DFT results

1. gadolinium sesquisulfide (Pnma, no. 62): r²SCAN (remark: the magnetic order is undecided) maximum on-site magnetic moment 6.99 μB, magnetization 0.00 T, ferromagnetic stabilization energy relative to the lowest competing magnetic order -2 meV per magnetic atom
2. α-lead(IV) oxide: r²SCAN (remark: with most of the surface rearranged) area-averaged γ of the equilibrium crystal shape (ECS) 0.92 J m-2, proportion of the equilibrium particle surface occupied by the dominant facet type 38 %, Wulff shape flatness 1.14, elongation ratio of the Wulff shape 1.12, Wulff shape sphericity Ψ 0.92, E$_{form}$ (5 nm NP) -0.860 eV/atom
3. platinum silicide (P6$_{3}$/mmc, no. 194): r²SCAN bulk modulus 198 GPa
4. MgZnSnIrSbO8 (P2): HSE average volume per atom 11.9 Å³/atom
5. β1-Mg$_{3}$Nd: r²SCAN shear modulus G 30 GPa, Young's modulus (Y) 72 GPa
6. PdSrSi (P2$_{1}$3, no. 198), (2 0 1) facet: r²SCAN surface energy 1.09 J m-2
7. AuPd$_{2}$Hf (I4/mmm, no. 139): r²SCAN bulk modulus 188 GPa
8. V$_{2}$PtZnO$_{8}$ (Pnnm, no. 58), (1 2 1) facet, on: cation: r²SCAN+U (remark: with the H2O split) ΔE$_{ads}$(H$_{2}$O) at a metal/metalloid cation site -2.10 eV, E$_{ads}$(H$_{2}$O) − E$_{ads}$(NH$_{3}$) on a metal or metalloid ion 0.76 eV
9. Ba2IrNbO6 (Fm-3m): r²SCAN volumetric mass density 8.16 g/cm³, formation energy with respect to competing phases 10 meV atom⁻¹, cohesive energy of the solid 6.08 eV/atom
10. Bi$_{4}$MnMg$_{3}$La$_{4}$ (P$\bar{4}$2m, no. 111): r²SCAN+rVV10 (remark: the magnetic order is undecided) magnetic moment per atom 0.23 μ_B/atom
11. LiNaTe (Pnma, no. 62): r²SCAN separation ΔE between the top valence band and the next lower band at the hole band edge 0.12 eV
12. MgYNdSiO$_{6}$ (P2$_{1}$, no. 4): r²SCAN (remark: 4f moments left out) magnetic moment per atom 0.00 μ_B/atom
13. platinum monogermanide (P6$_{3}$/mmc, no. 194): revTPSS formation energy from the elements -0.41 eV/atom [experimental value: PtGe (Pnma): formation enthalpy = -91 kJ/mol (by direct synthesis calorimetry)]
14. AlTa$_{2}$B$_{6}$ (P6/mmm, no. 191): r²SCAN formation energy from the elements -0.44 eV/atom
15. BGSe (Pc, no. 7): r²SCAN+rVV10 shear modulus G 17 GPa, Young's modulus (Y) 45 GPa [experimental value: Young's modulus = 57.6 GPa (single crystal, 289.85 K, nanoindentation)]
16. NdAgCl4 (C2/c): r²SCAN+rVV10 average volume per atom 25.4 Å³/atom
17. TaSc$_{2}$N$_{2}$ (P4/nmm, no. 129), (1 1 1) facet: r²SCAN work function φ 2.79 eV
18. iron sesquioxide (C2/c, no. 15): r²SCAN+U magnetic moment per atom 0.50 μ_B/atom [experimental value: Fe2O3 (γ, Fd-3m): saturation moment per atom = 0.48 μB (per Fe8/3O4 formula unit)]
19. T′-lanthanum cuprate (I4/mmm, no. 139): r²SCAN bulk modulus 139 GPa [experimental value: La2CuO4 (Cmce): bulk modulus = 113 GPa (single crystal, 297 K, from measured elastic stiffnesses, parallelepiped resonance)]
20. Sc2SeS (R-3m): DFT-LDA bulk modulus 106 GPa
21. CaLaGaO4 (Pnma): r²SCAN bulk modulus 115 GPa
22. Ti$_{3}$GaTl$_{9}$O$_{12}$ (Pm, no. 6): the study of doping limits (r²SCAN, against HSE06's band edges) n-type doping limit below the CBM 0.88 eV
23. stillwellite-type BaBAsO$_{5}$: a calculation of effective masses (r²SCAN on HSE06's structure, without spin-orbit coupling) abs(E$_{v}$↑ − E$_{v}$↓) 0.00 eV
24. calcite-type indium orthoborate, neutral O vacancy ($\mathrm{V_{O}}$), O-rich conditions: r²SCAN ΔE$_{f}$ 5.90 eV